formula & space group & case & functional & remark & result & lab value \\
\hline
scheelite-type YVO$_4$ & - & - & evGW0@r2SCAN & - & calculated largest spacing between adjacent energy levels near the Fermi level 5.459 eV; calculated HOMO-LUMO energy gap ΔE$_{HL}$ 5.459 eV & YVO4 (zircon, I41/amd): band gap 3.8 eV (single crystal, optical absorption and reflectance) \\
Cs3NbO8 & I-42m & neutral F interstitial, 24-atom cell & DFT-HSE06 & - & calculated largest spacing between adjacent energy levels near the Fermi level 2.326 eV; calculated HOMO-LUMO energy gap ΔE$_{HL}$ 2.141 eV; total spin magnetic moment of the cell 1 Bohr magnetons; maximum site-projected spin moment 0.410 Bohr magnetons & - \\
TaNbO$_5$ & P2/m, No. 10 & Br substituting for O (site 4 of 6), 1 out of 20 & DFT-HSE06 & - & calculated largest spacing between adjacent energy levels near the Fermi level 3.296 eV; calculated HOMO-LUMO energy gap ΔE$_{HL}$ 0.000 eV & - \\
BN & F-43m & - & DFT-HSE06 & - & calculated largest spacing between adjacent energy levels near the Fermi level 5.804 eV; calculated HOMO-LUMO energy gap ΔE$_{HL}$ 5.804 eV & band gap 6.4 eV (zincblende, 300 K, indirect) \\
SrV$_2$O$_5$ & P2$_1$/m, No. 11 & Na substituting for Sr, 1 out of 4 & DFT-HSE06 & doubtful & calculated largest spacing between adjacent energy levels near the Fermi level 2.378 eV; total spin magnetic moment of the cell 0.000 Bohr magnetons; maximum site-projected spin moment 0.998 Bohr magnetons & - \\
PBr$_5$ & Pbcm, No. 57 & neutral vacant Br site (site 1 of 4), 48 atoms/cell & DFT-HSE06 & - & calculated largest spacing between adjacent energy levels near the Fermi level 1.729 eV; calculated HOMO-LUMO energy gap ΔE$_{HL}$ 0.957 eV; total spin magnetic moment of the cell 1 Bohr magnetons; maximum site-projected spin moment 0.217 Bohr magnetons & - \\
LiMnPO$_4$ & Cmcm, No. 63 & - & DFT-HSE06 & not the ground state & calculated largest spacing between adjacent energy levels near the Fermi level 4.570 eV; calculated HOMO-LUMO energy gap ΔE$_{HL}$ 4.570 eV; maximum site-projected spin moment 4.610 Bohr magnetons & LiMnPO4 (olivine, Pnma): ordered moment 5.2 μB (for Mn, neutron diffraction) \\
ordered InP$_{0.5}$As$_{0.5}$ & Pmm2, No. 25 & - & DFT-HSE06 & - & calculated largest spacing between adjacent energy levels near the Fermi level 0.826 eV; calculated HOMO-LUMO energy gap ΔE$_{HL}$ 0.826 eV & - \\
GeSi7 & Pmn21 & P substituting for Ge, 1 in 4 & DFT-HSE06 & - & calculated largest spacing between adjacent energy levels near the Fermi level 0.980 eV; calculated HOMO-LUMO energy gap ΔE$_{HL}$ 0.000 eV & - \\
ordered Sn$_{0.125}$Ge$_{0.875}$Se$_{0.875}$Te$_{0.125}$ & Pm, No. 6 & neutral antisite Ge on the Se sublattice (site 2 of 7), 32 atoms/cell & DFT-HSE06 & - & calculated largest spacing between adjacent energy levels near the Fermi level 0.395 eV; calculated HOMO-LUMO energy gap ΔE$_{HL}$ 0.395 eV & - \\
M'-type YTaO$_4$ & - & Sc substituting for Ta, 1 out of 4 & DFT-HSE06 & - & calculated largest spacing between adjacent energy levels near the Fermi level 3.625 eV; calculated HOMO-LUMO energy gap ΔE$_{HL}$ 2.013 eV; total spin magnetic moment of the cell 2 Bohr magnetons; maximum site-projected spin moment 0.812 Bohr magnetons & YTaO4 (P2/c): optical gap 5.1 eV (at an unstated temperature, from absorption and luminescence, on a powder) \\
SrWO$_4$ & C2/c, No. 15 & Si substituting for W, 1 out of 4 & DFT-HSE06 & - & calculated largest spacing between adjacent energy levels near the Fermi level 3.684 eV; calculated HOMO-LUMO energy gap ΔE$_{HL}$ 2.055 eV; total spin magnetic moment of the cell 2 Bohr magnetons; maximum site-projected spin moment 0.614 Bohr magnetons & - \\
Na$_6$Ca$_3$Ge$_3$Se$_2$Br$_{16}$ & P1, No. 1 & two widely spaced dopants & DFT-HSE06 & - & calculated largest spacing between adjacent energy levels near the Fermi level 2.477 eV; calculated HOMO-LUMO energy gap ΔE$_{HL}$ 2.477 eV; defect pairing energy (negative when pairing is favourable) -0.438 eV & - \\
K$_2$SrSnBr$_6$ & R3, No. 146 & Te substituting for Br (site 2 of 2), 8.33% Te-doped & DFT-HSE06 & - & calculated largest spacing between adjacent energy levels near the Fermi level 2.587 eV; calculated HOMO-LUMO energy gap ΔE$_{HL}$ 1.036 eV; total spin magnetic moment of the cell 1 Bohr magnetons; maximum site-projected spin moment 0.322 Bohr magnetons & - \\
SnC2O4 & C2/c & Si substituting for C, 1 in 12 & r2SCAN+rVV10 & - & calculated largest spacing between adjacent energy levels near the Fermi level 2.181 eV; calculated HOMO-LUMO energy gap ΔE$_{HL}$ 2.181 eV & - \\
Ga$_2$AlN$_3$ & P31m, No. 157 & In substituting for Ga (site 1 of 2), 1 out of 12 & vdW-DF2 & - & calculated largest spacing between adjacent energy levels near the Fermi level 2.583 eV; calculated HOMO-LUMO energy gap ΔE$_{HL}$ 2.583 eV & Ga2AlN3 (alloy, P63mc): band gap 4.09 eV (film, photoluminescence peak) \\